Simulation summary

rock-salt SrTe (Fm-3m), (110) in-plane biaxial strain of -1.2% by PBE (remark: doubtful) → electron effective mass 0.36 m_e
zinc-blende AlAs (F-43m) by PBEsol+D3(BJ) → volume 22 Å³/atom [experimental value: volume = 22.67 Å³/atom (diffraction)]
Al2InN3 (P-3m1) by PBEsol (remark: doubtful) → birefringence (extraordinary less ordinary index) 0.103
MgPb3Se4 (Pm-3m) by SCAN (remark: doubtful: the cell and its end members may not have kept one structure) → energy of mixing from PbSe and MgSe in the Fm-3m structure 92.44 meV/atom
ordered InP0.5As0.5 (R-3m) by PET-OMat-S (machine-learned potential) → elastic constant C44 37.73 GPa, Poisson's ratio (Hill average) 0.298, longitudinal speed of sound in a polycrystal 3.950 km/s, transverse speed of sound in a polycrystal 2.118 km/s, elastic Debye temperature 249.6 K
hcp Ag, starting from hexagonal close packing by PBE → calculated band gap 0.0 eV [experimental value: Ag (Fm-3m): band gap = 0 eV (a metal, no gap)]
AlB2-type MgB2 by r2SCAN → density of states within about 0.4 eV of the Fermi level 0.217 states/eV per atom
InAl2P2As (I-4m2), lattice fixed to that of InAl2P2Sb by mBJ → hole mass (harmonic mean over directions) 0.316 m_e